Within PBEsol, the Sb₂AsS₂(110) surface in C2/m (11.0 Å slab) is found to have an electron affinity (EA) of 4.79 eV.
A vanadium substitutional on Ti (8-fold site) in Ti₅Ge₃ in P6₃/mcm (with 10% vanadium) was studied in PBEsol, where its unit cell dimension a equals 7.473 Å, its c-axis length equals 5.109 Å, its mean dopant–neighbour distance over the 8 closest atoms equals 2.597 Å and its relative change in mean atomic volume equals -1.525 %.
Neutral Mo on the Ti site (MoTi) in TiMoSeTe₃ in P3m1 (supercell size: 24 atoms) was studied in rev-vdW-DF2, where its average outward movement of the atoms coordinating the defect site equals -0.009 Å and its largest displacement magnitude among host-lattice atoms equals 0.026 Å.
the ordered ZnS₀.₅Te₀.₅(112̄0) surface in P3m1 (8.1 Å slab) was studied in PBEsol+D3(BJ), where its electron affinity (EA) equals 3.50 eV.
Within PBE+D3, a neutral N monovacancy (VN) (next to 3 Cu) in CuGa₂SiN₄ in P6̄m2 (supercell size: 32 atoms) is found to have a near-Fermi-level density of states (DOS, window half-width ≈ 0.4 eV) of 0.289 states/eV per atom.
Measurements on bulk GeBiSbTe4 (trigonal, R-3m) find a band gap of 0.2 eV. Within LAK, a sheet of GeBiSbTe4 in R3m (2 layers) (remark: doubtful: so small a gap may close between the k-points) is found to have a calculated Eg of 0.03 eV.
In experiments on GaS (P63/mmc), the ionisation energy is 6.5 eV (ultraviolet photoemission in ultrahigh vacuum). Within r2SCAN+D3(BJ), a 2D slab of gallium monosulfide in P6₃mc (1 layer thick) is found to have a VBM depth below vacuum of 6.57 eV.
Within revPBE, the (010) surface of Al5InAs6 in Cm (18.3 Å film) is found to have a calculated Eg of 1.01 eV.
In experiments on bulk PbS (NaCl type, Fm-3m), the band gap is 0.42 eV. Within HSE06, the (001) face of galena (lead monosulfide) in Fm3̄m (18.0 Å slab) is found to have a calculated Eg of 1.67 eV.
Li₂TaNbO₆ in Fm3̄m was studied in PBEsol (remark: doubtful), where its reciprocal of the direction-averaged inverse hole effective mass equals 1.629 m_0.
Zn₂SiGeP₄ in I4̄ was studied in LDA, where its heat of formation equals -0.28 eV per atom.
A 2D slab of ordered InSe₀.₅S₀.₅ in Pm (layer count 2) was studied in SCAN, where its electron affinity (EA) equals 4.51 eV.
Within PBE, the (100) surface of Sr2HfTiO6 in I4/m (11.2 Å film) is found to have a VBM depth below vacuum of 6.29 eV.
the Sc₂AlN₃(101̄0) surface in P3̄m1 (8.1 Å slab) was studied in PBE, where its VBM depth below vacuum equals 3.90 eV.
the Sr₃CrN₃(0001) surface in P6₃/m (5.3 Å slab) was studied in PBEsol (remark: doubtful), where its electron affinity (EA) equals 1.77 eV.
In the lab, bulk SbI3 (R-3) shows a band gap of 2.3 eV. A 2D slab of rhombohedral antimony(III) iodide (layer count 2) was studied in HSE06, where its calculated lowest direct band-gap energy E_dir equals 2.750 eV.
Within LDA, Ag₃Li₂Cd in P3̄m1 is found to have an average volume per atom of 15.4 Å³/atom.
Within r2SCAN+rVV10, the Cs₂TiCl₃Br₃(112̄0) surface in R3m (7.4 Å slab) is found to have a VBM depth below vacuum of 6.80 eV.
Within r2SCAN+rVV10, a sheet of GaTe is found to have an electron affinity (EA) of 3.85 eV.
the γ-lithium aluminium oxide(001) surface (9.4 Å slab) was studied in revTPSS, where its calculated lowest direct band-gap energy E_dir equals 3.933 eV.
Within PBEsol, ordered W₀.₇₅Mo₀.₂₅ in P2/m is found to have a near-Fermi-level density of states (DOS, window half-width ≈ 0.4 eV) of 0.517 states/eV per atom.
Within r2SCAN+D3(BJ), a Sb substitutional on S (SbS) in demicheleite-(Cl) (bismuth thiochloride) in Pnma (1 out of 8) is found to have a M_tot per cell of 1 μ_B and a highest spin moment of any atom of 0.164 μ_B.
Within PBEsol+D3(BJ), Mg₅ZnO₆ in Amm2 is found to have a calculated maximum gap around the Fermi energy of 2.170 eV and a calculated HOMO-LUMO energy gap ΔEHL of 2.170 eV.
Within HSE06@PBE, the Zn₂AsI(112̄0) surface in P3m1 (4.2 Å slab) is found to have a calculated lowest direct band-gap energy E_dir of 3.681 eV.
Within WC, a 2D slab of cobaltous bromide is found to have a VBM depth below vacuum of 5.82 eV.
A sheet of Hf4PtS8Se2 in Cm (1 layer) was studied in HSE06@PBE, where its electron affinity (EA) equals 4.71 eV.
the LaAlH₆(112̄0) surface in R3̄m (9.7 Å slab) was studied in PBEsol, where its E_surf equals 0.56 J/m².
A 2D slab of ordered MoS₁.₅Se₀.₅ was studied in HSE06, where its electron affinity (EA) equals 4.11 eV.
the CuSc(010) surface in Cmcm (9.9 Å slab) was studied in PBE, where its E_vac − EF equals 3.46 eV.
Within r2SCAN, Co2ZrSi2 in I4/mmm is found to have a near-Fermi-level density of states (DOS, window half-width ≈ 0.2 eV) of 0.431 states/eV per atom.
Within PBEsol, a neutral Ge monovacancy (VGe) in trigermanium tetranitride in I4̄3d (supercell size: 28 atoms) (remark: doubtful) is found to have a highest spin moment of any atom of 0.475 μ_B.
A neutral Pb monovacancy (VPb) (site 2 of 2) in Ca₃La₃Pb₂ in R3̄m (pure-element reservoirs, 32-atom supercell) was studied in PBE+D3 (remark: doubtful: it includes the strain energy of another functional's geometry), where its ΔEf equals 3.47 eV.